Simulation summary

[r2SCAN] Mo5W3 (Cmmm): volume = 15.7 Å³ per atom
[r2SCAN] Ru4Nd3Ge13 (Pm-3n): volume = 18.8 Å³ per atom
[r2SCAN] Ga2MoTi8 (Immm): volume = 16.8 Å³ per atom
[r2SCAN] SnIn5La2 (Pbam): volume = 27.2 Å³ per atom
[r2SCAN] La6CoRh2Pd (R3): volume = 29.2 Å³ per atom
[r2SCAN] CoVNb (Imma): volume = 13.8 Å³ per atom
[r²SCAN+rVV10] Hg2AgKCl6 (C2/c): volume = 26.6 Å³ per atom
[r²SCAN+U] RbMnS2O8 (C2/m): volume = 14.8 Å³ per atom
[r2SCAN] BaLa2(TeO6)(O2) (P-1): volume = 18.3 Å³ per atom
[r2SCAN] AlGa2SrGe (Imm2): volume = 21.4 Å³ per atom
[r²SCAN+rVV10] PtMn3Te8 (R-3m): volume = 27.0 Å³ per atom
[r2SCAN] Yb5Ge4 (Pnma): volume = 24.0 Å³ per atom; vs observed: volume 23.88 Å³/atom (diffraction)
[r2SCAN] chopinite Mg3(PO4)2 (P21/c): volume = 10.6 Å³ per atom; vs observed: volume 12.24 Å³/atom (296 K, diffraction)
[r2SCAN] Ni3Ba (P6_3/mmc): volume = 19.2 Å³ per atom
[r2SCAN] Ga2PtRu (P4/mmm): volume = 14.0 Å³ per atom
[r2SCAN] ScGe3 (Pm-3m): volume = 18.1 Å³ per atom
[r2SCAN] Zr4In3 (P6/mmm): volume = 22.2 Å³ per atom
[r2SCAN] CeTh5S6 (C2/m): volume = 23.5 Å³ per atom
[r2SCAN] Sn2PtSrSi (I4mm): volume = 23.4 Å³ per atom
[r²SCAN+rVV10] Sn3Sb (Imm2): volume = 27.7 Å³ per atom
[r2SCAN] PtRu2La4 (Cc): volume = 26.4 Å³ per atom
[r2SCAN] RhPdSr2O6 (C2/m): volume = 13.4 Å³ per atom
[r²SCAN+rVV10] YLa4S7 (Cm): volume = 25.8 Å³ per atom
[r2SCAN] CoFeScB2 (I-4m2): volume = 10.3 Å³ per atom
[r²SCAN+rVV10] Tl3Br2Cl (Immm): volume = 34.7 Å³ per atom
[r2SCAN] Sn2Pt9Fe (P4/mmm): volume = 15.8 Å³ per atom
[r²SCAN+rVV10] Zn2NiSr8 (C2/m): volume = 43.1 Å³ per atom
[r²SCAN+rVV10] C32H22Cd2N6O14 (P-1): volume = 10.6 Å³ per atom
[r²SCAN+rVV10] PuY2Tl3Se6 (C2/m): volume = 29.0 Å³ per atom
[r²SCAN+rVV10] Tl3MnSn2Se6 (C2/m): volume = 26.1 Å³ per atom
[r²SCAN+U+rVV10] MoNaCs2Br6 (Fm-3m): volume = 32.7 Å³ per atom
[r2SCAN] InZn2MgLa (I-4m2): volume = 22.5 Å³ per atom